DFT results

According to r²SCAN, La2CoIr4As3 (space group P-4m2) has a V/N of 18.3 Å³/atom.

At the r²SCAN level, Zr2PdN (space group Cmcm) shows a V/N of 15.5 Å³/atom.

According to r²SCAN, La2FeGe4 (space group Amm2) has a V/N of 22.4 Å³/atom.

According to r²SCAN, Sr4Nb3O10 (space group I4/mmm) has a V/N of 13.8 Å³/atom.

According to r²SCAN, ordered Ti3Ga0.5Al0.5 (space group P-6m2) has a V/N of 16.4 Å³/atom.

At the r2SCAN+rVV10 level, LiGdTe2 (space group R-3m) shows a V/N of 28.9 Å³/atom.

According to r²SCAN, LaBN (space group Cmcm) has a V/N of 14.3 Å³/atom.

According to r²SCAN, MnPd4Zn5 (space group P4/mmm) has a V/N of 14.0 Å³/atom.

According to r2SCAN+rVV10, TlOsOCl4 (space group C2/m) has a V/N of 22.0 Å³/atom.

At the r²SCAN level, Mg2CdIO6 (space group R3) shows a V/N of 11.8 Å³/atom.

According to r²SCAN, YTiNbO6 (space group P2_1/c) has a V/N of 11.7 Å³/atom.

According to r²SCAN, La2W2N5 (space group P4/mmm) has a V/N of 13.6 Å³/atom.

At the r²SCAN level, TiPd6Cu2 (space group C2/m) shows a V/N of 14.2 Å³/atom.

According to r²SCAN, Rb5Au2Te (space group I4/mcm) has a V/N of 42.6 Å³/atom.

According to r2SCAN+rVV10, Fr2PSe5 (space group P-1) has a V/N of 35.8 Å³/atom.

At the r²SCAN level, K3Ac2PuO6 (space group C2/m) shows a V/N of 19.2 Å³/atom.

At the r²SCAN level, Ta8Pd (space group I4/mmm) shows a V/N of 17.6 Å³/atom.

According to r²SCAN, Mg2PtAu (space group P4/mmm) has a V/N of 16.4 Å³/atom.

According to r²SCAN, ZrPdSn (space group F-43m) has a V/N of 21.4 Å³/atom. Experimentally, ZrPdSn (F-43m) has a volume of 21.05 Å³/atom (diffraction).

At the r²SCAN level, HfZrTiNi3PdAs4 (space group Pm) shows a V/N of 16.2 Å³/atom.

According to r²SCAN, FePt6Zn (space group P4/mmm) has a V/N of 14.7 Å³/atom.

At the r²SCAN level, Hf4NbRh3 (space group Pmmm) shows a V/N of 17.7 Å³/atom.

At the r²SCAN level, LaMgRhIn3 (space group Pmma) shows a V/N of 22.8 Å³/atom.

According to r2SCAN+U, CaNiPtO4 (space group Imma) has a V/N of 12.4 Å³/atom.